Calculated properties

formula; space group; system; method; remark; result; experiment
Al3GaIn2S9; -; atomically thin sheet; PBEsol; doubtful; IP 7.14 eV; -
trigonal lithium hexafluorozirconate; -; ε_biax = -1% in the (0001) plane; SCAN; -; "strain energy per atom 1.225 meV/atom; average in-plane normal stress (+ tensile, − compressive) -1.089 GPa"; -
AlGa2PSb2; P3m1; ε_biax = +1.5% in the (0001) plane; PBEsol; -; "density of states within about 0.2 eV of the Fermi energy 0.056 states/eV per atom; strain energy per atom 4.176 meV/atom; average in-plane normal stress (+ tensile, − compressive) 1.750 GPa"; -
W3NbS4Te4; Pm; -; LAK; -; density of states within about 0.4 eV of the Fermi energy 0.316 states/eV per atom; -
CuHg3S4; Pmm2; -; PET-OMAD-S (machine-learned potential); -; V/N 22.7 A^3/atom; -
InBN2; P-4m2; -; PET-OMAD-S (machine-learned potential); -; ΔEf -0.10 eV atom⁻¹; -
InN6Sc2Y3; P2/m; ε = +1.5% along [100], all other strain components zero; PW91; -; reciprocal of the direction-averaged inverse hole effective mass 0.488 mₑ; -
VMoSTe3; P3m1; -; r²SCAN; -; magnetic moment 0.16 μB/atom; -
ordered W0.5Mo0.5N; P3m1; ε_biax = -4.5% in the (0001) plane, all other strains zero; r²SCAN; -; density of states within about 0.2 eV of the Fermi energy 0.543 states/eV per atom; -
AlGaIn2P4; I-4; ε_biax = +2% in the (100) plane, all other strains zero; PBEsol; -; "average nearest-neighbor distance ⟨dNN⟩ 2.441 Å; smallest first-neighbour distance of gallium 2.397 Å; d_max from Ga to its first coordination shell 2.398 Å"; -
Al5BiP4; I-4; -; PBEsol; -; ΔEf -0.40 eV atom⁻¹; -
C3NbTa2; P-62c; -; PBE; -; density of states within about 0.4 eV of the Fermi energy 0.559 states/eV per atom; -
CuIn4GaS8; F-43m; +2% biaxial strain in the (111) plane, other dimensions held; LDA; -; "density of states within about 0.4 eV of the Fermi energy 0.083 states/eV per atom; strain energy per atom 9.679 meV/atom; average in-plane normal stress (+ tensile, − compressive) 3.587 GPa"; -
ordered ReSe1.5Te0.5; P3m1; lattice fixed to that of W2Se3Te; LDA; -; magnetic moment 0.00 μB/atom; -
InSbSeTe2; -; atomically thin sheet, biaxially strained in plane by +6%; PW91; -; electron effective mass m* 0.15 mₑ; -
Sn3ZnO4; P4mm; -; PBE+D3(BJ); -; V/N 17.2 A^3/atom; -
SiGe; I-4m2; -; PBE; without LO-TO splitting; highest phonon wavenumber at q = 0 (without LO–TO splitting) 461 cm⁻¹; Si0.5Ge0.5 (diamond-type random alloy, Fd-3m): highest zone-centre phonon = 490 cm⁻¹ (film, 300 K, Raman scattering)
2H-tungsten disulfide; P6_3/mmc; -; r²SCAN+D3(BJ); -; reciprocal of the direction-averaged inverse hole effective mass 0.643 mₑ; WS2 (single layer, P63/mmc): hole mass = 0.4 m_e (monolayer, film, 110 K, ARPES)
hexagonal close-packed zirconium; -; -; RPBE; -; "density of states within about 0.2 eV of the Fermi energy 1.012 states/eV per atom; average vF 3.311 10⁵ m/s"; -
L12 AgCu3; -; -; PET-OMat-S (machine-learned potential); without LO-TO splitting; highest phonon wavenumber at q = 0 (without LO–TO splitting) 215 cm⁻¹; -
LaO6Sc2Y; P-3m1; -; RPBE; -; calculated bandgap energy 3.32 eV; -
beta-silicon nitride; -; P63 starting geometry; SCAN; doubtful: it includes the strain energy of another functional's geometry; E − E(P63/m) 0.17 meV/atom; -
SrSc2HfO6; Imm2; at 8 GPa; PBEsol; -; "a-axis length 5.641 Å; unit-cell parameter b 7.766 Å; cell parameter along the c axis 5.428 Å; ρ_calc 6.313 g/cm3; average nearest-neighbor distance ⟨dNN⟩ 2.039 Å; smallest first-neighbour distance of scandium 1.974 Å"; -
ordered MoS1.5Se0.5; P3m1; at a pressure of 1.5 GPa; r²SCAN+rVV10; -; calculated Eg (direct) 1.393 eV; -
CSi11; Cm; -; GFN1-xTB (tight binding); -; V/N 19.9 A^3/atom; -
LuAlO3 (LuAP); C2/m; at a pressure of 4 GPa; PBE; -; electron effective mass m* 0.86 mₑ; -
ordered Hf0.25Zr0.75O2; C2/m; -; r²SCAN; -; mean bond length between the Zr site and its 6 nearest neighbours 2.107 Å; -
C3HfMoTa; C2/c; -; PET-MAD-S 1.6 (machine-learned potential); -; ΔEf -0.62 eV atom⁻¹; -
δ-niobium dihydride; -; -; PBEsol; -; "density of states within about 0.2 eV of the Fermi energy 0.323 states/eV per atom; average vF 5.498 10⁵ m/s"; -
Cu5Ni3Pt2; C2/m; -; PBE; -; "a-axis length 4.470 Å; unit-cell parameter b 13.06 Å; cell parameter along the c axis 4.501 Å; ρ_calc 11.82 g/cm3; average nearest-neighbor distance ⟨dNN⟩ 2.562 Å; interaxial angle β in the conventional cell 109.0 °"; -
ordered InSb0.5As0.5; P-4m2; -; PBEsol; -; "Voigt–Reuss–Hill shear modulus 22.41 GPa; Young's modulus (Voigt–Reuss–Hill average) 58.26 GPa; elastic constant C11 82.58 GPa; elastic constant C12 24.49 GPa; elastic constant C13 38.33 GPa; elastic constant C33 68.69 GPa"; -
D023 zirconium trialuminide; -; at a pressure of 8 GPa; TPSS; -; density of states within about 0.2 eV of the Fermi energy 0.256 states/eV per atom; -